First-principles data

Compound  Symmetry  System  experiment  Method  Theoretical band gap [eV]
LaCoGa2Bi  P4/mmm  -  -  HSEsol  0.0
Cu3 Ni3 Rh2  Pmmm  1 + 1 superlattice  -  DFT-r2SCAN  0.0
F2 Mg1 P2 Sr2 Zn1  P21/m  2 + 2 superlattice  -  DFT-HSE06  2.3
LaPdGe2Si  I4mm  -  -  HISS+SOC  0.0
Ti4CrMoCo2  Pmma  2 + 2 superlattice  -  PBEsol+DMFT  0.0
NbS2H  -  sheet, two layers, parallel, S over S  -  DFT (LDA)  2.0
Ba1 Mg1 N1 Sr1 Zn1  Pmmm  3 + 3 superlattice  -  DFT-HSE06  0.0
Nb2NiRu  Pmma  4 + 4 superlattice  -  DFT-PBEsol  0.0
Ga1 N2 Sc1  Pmc21  -  -  DFT-HSE06  3.7
Ca2 O6 Pb1 Zr1  C2/m  -  -  DFT-HSE06  3.7
Cr2Ru2Fe2InGa  P-4m2  1 + 1 superlattice  -  PBEsol+DMFT  0.0
Cu2GeS3 (copper germanium sulphide)  Imm2  -  Cu2GeS3 (Cc): band gap = 1.59 eV (exciton photoluminescence)  vdW-DF  0.0
Ir2 Ni3  I4/mmm  -  -  MGGAC  0.0
Cu4 In1 Sb1  F-43m  -  -  DFT-HSE06  0.0
alpha-platinic oxide  P-3m1  -  PtO2 (P-3m1): band gap = 1.8 eV (nanostructure, quoted from Jin et al.)  HISS+SOC  3.9
Ta1 Ti1  P-6m2  1 + 1 superlattice  -  vdW-DF-C09  0.0
white tin (elemental tin)  -  -  band gap = 0 eV (a metal, no gap)  PBEsol+D3(BJ)  0.0
HfBiTe  -  sheet, two layers, turned 180°, Te over Bi  -  N12-SX  0.0
As2 Au2 Ba1 Sr1  P-3m1  1 + 1 superlattice  -  M06-SX  0.0
NaFeF3 (sodium iron trifluoride)  Cmcm  -  -  r²SCAN-L  0.0
Mn (elemental manganese)  Im-3m  -  Mn (P4132): band gap = 0 eV (a metal, no gap)  DFT-PBEsol  0.0
Hf3Te2Se  R32  -  -  WC  0.0
Hf1 Nb2 Zr1  Cmm2  -  -  DFT-PBEsol  0.0
Mo1 Ni3 Pd4  P-4m2  -  -  DFT-HSE06  0.0
Co2 Ni1 Pd1 Si4  P1  1 + 1 superlattice  -  DFT-PBEsol  0.0
Ag1 Au1 In4  P-6m2  1 + 1 superlattice  -  DFT-HSE06  0.0
AgAuF4 (silver tetrafluoroaurate)  Pmmn  2 + 2 superlattice  -  PBEsol+D3  0.0
Ge3 Pd4 Sr2 Zn1  P-4m2  -  -  HSE03  0.0
WGe2 (tungsten digermanide)  I4/mmm  -  -  DFT-HSE06  0.0
Mo6 Nb1 Ta1  P4/mmm  1 + 1 superlattice  -  optB86b-vdW  0.0
eta carbide (Fe2C)  -  -  -  DFT-HSE06  0.0
ZnAsP  R3m  -  -  DFT-HSE06  0.0